DFT results

## rhombohedral ZnCrF6 (#148), +2.4% [0001] uniaxial strain, lateral dimensions fixed
mBJ results
total magnetic moment per atom: 0.2 Bohr magnetons per atom

## orthorhombic divanadium pentoxide (#43)
HSE06 results
calculated minimum direct energy gap: 4.384 eV
measured: V2O5 (Pmmn): smallest direct gap 2.3 eV (powder, diffuse reflectance)

## hexagonal MgAlB4 (#191), 2/2 SL
LDA results
electronic density of states near the Fermi level (within about 0.4 eV): 0.122 states/eV per atom

## Au2Ag5 (C2/m)
PBEsol results
θ_D^el: 207.4 K

## monoclinic In3GaTeSe3 (#6)
r2SCAN+D3(BJ) results
m_h* (harmonic average over directions): 0.735 m_0

## rhombohedral ordered Mg0.5Zn0.5O (#160), +2.4% equibiaxial strain in (10-10)
MACE-MPA-0+D3(BJ) (machine-learned potential) results
volume per atom: 12 Å^3/atom

## CsRb3Se2 (P-4m2), on the lattice of CsRb3S2
r²SCAN results
remark: without LO-TO splitting
highest phonon wavenumber at q = 0 (without LO–TO splitting): 125 cm-1

## rhombohedral CsRhSe2 (#166)
r²SCAN results
m_h* (harmonic average over directions): 0.962 m_0